DFT results

rutile (TiO2) by LDA => volume 10.1 Å³/atom; vs experiment: volume 10.39 Å³/atom (diffraction)
cubic BaCl2 by PBE+D3(BJ) => shear modulus (Hill average) 12.21 GPa, Young's modulus (Hill average) 32.53 GPa, energy relative to the Pnma structure 3.96 meV/atom, Poisson's ratio (Hill average) 0.332, longitudinal speed of sound in a polycrystal 3.699 km/s
KAg2PS4 [#121], 2 GPa by PBEsol+D3 => mean electron effective mass 0.22 m_e
CoCu [#187], -2.4% equibiaxial strain in (11-20), other strain components zero by LDA => density of states within about 0.2 eV of the Fermi level 1.197 states/eV per atom, mean Fermi velocity 2.752 10⁵ m/s, spin polarisation near the Fermi level -62.54 %, largest spin moment on one atom 1.337 μB